{"compound": "Cd₂HgSeTe₂", "space_group": "I4̄m2", "method": "DFT-r2SCAN", "formation energy per atom [eV per atom]": -0.49}
{"compound": "ordered Ge₀.₅Si₀.₅C", "space_group": "P6̄m2", "method": "PBE+D3", "cell volume per atom [Å³/atom]": 15.6}
{"compound": "B2 RuGa", "experiment": "volume = 13.64 Å³/atom (diffraction)", "method": "DFT (LDA)", "cell volume per atom [Å³/atom]": 13.0}
{"compound": "wurtzite ZnO", "space_group": "P63mc", "system": "+0.75% uniaxial strain along [0001]", "method": "DFT-PBEsol", "lowest Γ-point phonon frequency excluding acoustic modes (imaginary reported as negative) [cm-1]": 87.46}
{"compound": "YAlN₂", "space_group": "P3m1", "method": "DFT-PBEsol", "m_e* [m0]": 0.25}
{"compound": "rock salt scandium monoarsenide", "system": "-1.2% biaxial strain in the (001) plane", "method": "MACE-MPA-0 (machine-learned potential)", "E(ε) − E(0) [meV atom⁻¹]": 4.022, "mean in-plane stress σ_∥ (positive = tensile) [GPa]": -2.688}
{"compound": "dimagnesium silicide", "space_group": "Fm3̄m", "system": "+0.5% biaxial strain in the (110) plane", "method": "DFT-PBEsol", "E(ε) − E(0) [meV atom⁻¹]": 0.428, "mean in-plane stress σ_∥ (positive = tensile) [GPa]": 0.654}
{"compound": "bismuth oxyselenide", "space_group": "I4/mmm", "system": "+2.25% biaxial strain in the (001) plane", "experiment": "unstrained Bi2O2Se (tetragonal anti-ThCr2Si2 type, I4/mmm): electron mass = 0.17 m_e (single crystal, in the basal plane, Shubnikov-de Haas)", "method": "DFT-PBE", "remark": "doubtful: the gap is so narrow that the bands may be inverted", "m_e* [m0]": 0.15}
{"compound": "3C-carborundum", "system": "+4.5% uniaxial strain along [111]", "experiment": "unstrained SiC (F-43m): volume = 10.35 Å³/atom (diffraction)", "method": "DFT-r2SCAN", "cell volume per atom [Å³/atom]": 10.8}
{"compound": "antifluorite dilithium telluride", "system": "at 1.5 GPa", "experiment": "Li2Te (Fm-3m) at ambient pressure: a = 6.517 Å; Li2Te (fluorite, Fm-3m) at ambient pressure: density = 3.39 g/cm³ (X-ray)", "method": "DFT-PBEsol", "unit-cell parameter a [Å]": 6.342, "density [g cm⁻³]": 3.685, "average nearest-neighbor distance [Å]": 2.746, "shortest center-to-vertex distance in the Li coordination polyhedron [Å]": 2.746, "longest Li–X distance (X = first-shell neighbor) [Å]": 2.746, "relative volume variation [%]": -4.847}
{"compound": "Nb3Ag", "space_group": "Cmmm", "system": "on the lattice of Mo3Ag", "method": "DFT-PBEsol", "electron-phonon resistivity at 300 K [micro-ohm cm]": 14.6}
{"compound": "GaAlO₃", "space_group": "R3m", "system": "+0.5% biaxial strain in the (0001) plane", "experiment": "GaAlO3 (alloy, R-3c): band gap = 6.45 eV (film, XPS energy-loss onset)", "method": "PBEsol+D3", "calculated smallest valence-to-conduction band gap at the same k-point [eV]": 1.934}
{"compound": "titanium(II) hydride", "space_group": "P4₂/mnm", "method": "TPSS", "remark": "doubtful: it includes the strain energy of another functional's geometry", "energy relative to the fluorite phase [meV atom⁻¹]": 224.2}
{"compound": "NaMg₅", "space_group": "P6̄2m", "method": "DFT-r2SCAN", "DOS within ~0.4 eV of E_F [states/eV per atom]": 0.382}
{"compound": "Ti₂AlCu", "space_group": "P4mm", "system": "on the lattice of Ti2RuCu", "method": "DFT-PBEsol", "ρ_0λ along c [10⁻¹⁶ Ω m²]": 12.97}
{"compound": "BaCd₂P₂", "space_group": "P3̄m1", "experiment": "band gap = 1.46 eV (powder, photoluminescence)", "method": "MS2", "calculated band gap [eV]": 1.16}